How well do first-principles methods describe Na4FeO4 (P-1)?

### Volume
| source | value | notes |
|---|---|---|
| r2SCAN+U | 13.21 Å³/atom | calculated |
| r2SCAN+rVV10 | 12.86 Å³/atom | calculated |
| DFT-PBE | 13.72 Å³/atom | calculated |
| DFT-r2SCAN | 13.13 Å³/atom | calculated |
| lab | 13.48 Å³/atom | diffraction |